tetragonal SrC2: theory against experiment

Lattice constant c
- expt.: 6.68 Å (C11, CaC2 type)
- expt.: 6.69 Å (C11)
- expt.: 6.72 Å (CaC2 type)
- expt.: 6.755 Å (tetragonal, CaC2 type)
- calculated, DFT-r2SCAN: 6.812 Å
- calculated, AM05: 6.768 Å
- calculated, DFT-PBE: 6.806 Å
- calculated, vdW-DF3-opt2: 6.768 Å
- calculated, SCAN: 6.784 Å
- calculated, vdW-DF2: 6.862 Å
- calculated, DFT-PBEsol: 6.753 Å
- calculated, DFT (LDA): 6.684 Å
- calculated, revTPSS: 6.811 Å
- calculated, rVV10: 6.804 Å
- calculated, DFT-HSE06: 6.794 Å
- calculated, PBE0: 6.788 Å
- calculated, optB86b-vdW: 6.782 Å
- calculated, revPBE: 6.851 Å

Formation energy
- expt.: -84 kJ/mol, or -0.29 eV/atom (formation enthalpy, tetragonal)
- expt.: -18 kcal/mol, or -0.26 eV/atom (formation enthalpy, 298 K)
- expt.: -84.5 kJ/mol, or -0.292 eV/atom (formation enthalpy, tetragonal, 298 K)
- expt.: -75 kJ/mol, or -0.259 eV/atom (formation enthalpy, 298 K)
- calculated, MACE-MPA-0 (machine-learned potential): -0.067 eV/atom
- calculated, MS2: -0.016 eV/atom
- calculated, BLYP: -0.201 eV/atom
- calculated, SCAN: -0.094 eV/atom
- calculated, DFT-PBEsol: 0.095 eV/atom
- calculated, B3LYP: -0.229 eV/atom
- calculated, PET-OMat (a learned potential that was trained on PBE), at its own relaxed structure and not DFT's: 0.011 eV/atom
- calculated, r2SCAN+rVV10: -0.138 eV/atom
- calculated, DFT (LDA): 0.114 eV/atom
- calculated, DFT-PBE: -0.06 eV/atom
- calculated, vdW-DF-cx: -0.034 eV/atom
- calculated, DFT-HSE06: -0.01 eV/atom
- calculated, PBE0: -0.031 eV/atom
- calculated, PET-MAD-S 1.6 (machine-learned potential): -0.204 eV/atom

Highest zone-center phonon (calculated without LO-TO splitting)
- expt.: 1852 cm⁻¹ (Raman)
- expt.: 1850 cm⁻¹ (powder)
- expt.: 1847 cm⁻¹ (powder, Raman)
- calculated, PBEsol+D4: 1867 cm⁻¹
- calculated, PET-OMAD-S (machine-learned potential): 1856 cm⁻¹
- calculated, PET-OMat-S (machine-learned potential): 1851 cm⁻¹
- calculated, CHGNet 0.3.0 (machine-learned potential): 1773 cm⁻¹
- calculated, MACE-MPA-0 (machine-learned potential): 1876 cm⁻¹
- calculated, rSCAN: 1916 cm⁻¹
- calculated, DFT-PBE: 1857 cm⁻¹
- calculated, DFT-PBEsol: 1861 cm⁻¹
- calculated, DFT-r2SCAN: 1904 cm⁻¹

Density
- expt.: 3.2 g/cm³ (tetragonal)
- expt.: 3.26 g/cm³ (X-ray density)
- expt.: 3.19 g/cm³ (pycnometry)
- expt.: 3.285 g/cm³ (X-ray)
- calculated, DFT-r2SCAN: 3.231 g/cm³
- calculated, DFT-HSE06: 3.229 g/cm³
- calculated, DFT-PBE: 3.2 g/cm³
- calculated, DFT-PBEsol: 3.337 g/cm³

Volume
- expt.: 19.09 Å³/atom (diffraction)
- calculated, r2SCAN+D3(BJ): 18.78 Å³/atom
- calculated, r2SCANh: 19.04 Å³/atom
- calculated, DFT-HSE06: 19.11 Å³/atom
- calculated, PBE0: 19.08 Å³/atom
- calculated, DFT (LDA): 17.75 Å³/atom
- calculated, DFT-PBE: 19.3 Å³/atom
- calculated, DFT-r2SCAN: 19.09 Å³/atom
- calculated, DFT-PBEsol: 18.49 Å³/atom
- calculated, BLYP: 20.07 Å³/atom
- calculated, PBEsol+D3(BJ): 18.17 Å³/atom
- calculated, r2SCAN-L: 18.79 Å³/atom
- calculated, PET-OMat (a learned potential that was trained on PBE), at its own relaxed structure and not DFT's: 19.24 Å³/atom
- calculated, PET-MAD-S 1.6 (machine-learned potential): 19.12 Å³/atom
- calculated, MACE-MPA-0 (machine-learned potential): 18.92 Å³/atom

Lattice constant a
- expt.: 4.114 Å (diffraction)
- expt.: 4.12 Å (C11)
- expt.: 4.11 Å
- expt.: 4.121 Å (tetragonal, CaC2 type)
- calculated, BLYP: 4.194 Å
- calculated, r2SCAN+rVV10: 4.077 Å
- calculated, vdW-DF2: 4.178 Å
- calculated, revTPSS: 4.097 Å
- calculated, DFT-PBEsol: 4.056 Å
- calculated, DFT (LDA): 3.992 Å
- calculated, revPBE+D3: 4.09 Å
- calculated, DFT-HSE06: 4.11 Å
- calculated, r2SCANh: 4.099 Å
- calculated, optB88-vdW: 4.084 Å
- calculated, HSE06+D3: 4.047 Å
- calculated, PBE+D3: 4.077 Å
- calculated, DFT-r2SCAN: 4.104 Å
- calculated, PBE0: 4.107 Å